Simulation summary

CaRuGa2 intermetallic [P4/mmm]
functional: HSE
calculated bandgap energy: 0.00 eV

Y2In2Se3S3 [Cm]
functional: HSE06+D3(BJ)
calculated bandgap energy: 1.75 eV

GeBi4Te7 [P-3m1]
functional: DD-r2SCANH
calculated bandgap energy: 0.91 eV
lab value: band gap = 0.22 eV (0 K, intrinsic conductivity against temperature)

Ga2Al5P4Sb3 [R3m], biaxially strained by +3% in the (11-20) plane
functional: DFT-LDA
calculated bandgap energy: 0.00 eV

LaY2Tl3Se6 [C2/m]
functional: r²SCAN
calculated bandgap energy: 1.72 eV

Cs2SnCl4I2 [I4/mmm]
functional: r2SCAN+D3(BJ)-ATM+SOC
calculated bandgap energy: 1.38 eV

Ag8CuNi intermetallic [Cmmm]
functional: HISS
calculated bandgap energy: 0.00 eV

Ga5AlPBi5 [P3m1]
functional: HSE
calculated bandgap energy: 0.00 eV

HfSHBr [R3m]
functional: r2SCANh
calculated bandgap energy: 3.11 eV

ZrSnS2Se2 [P-3m1]
functional: HSE
calculated bandgap energy: 0.75 eV

InGaOSe2 [Cc]
functional: DSH
calculated bandgap energy: 3.09 eV

hafnium tin sulfide Hf2Sn3S10 [P-3m1], +1.8% [11-20]/[0001] shear strain
functional: HSE06+D3(BJ)
calculated bandgap energy: 1.94 eV

rubidium zinc tin telluride Rb2ZnSnTe4 [I-42m]
functional: PBE0
calculated bandgap energy: 2.24 eV

AuCuAl2Se4 [I-4]
functional: r2SCAN0
calculated bandgap energy: 2.66 eV

magnesium beryllium zinc sulfide MgBeZn2S4 [P3m1]
functional: DFT-LDA
calculated bandgap energy: 2.52 eV

LiNbSe3 [R3c]
functional: HISS+SOC
calculated bandgap energy: 1.30 eV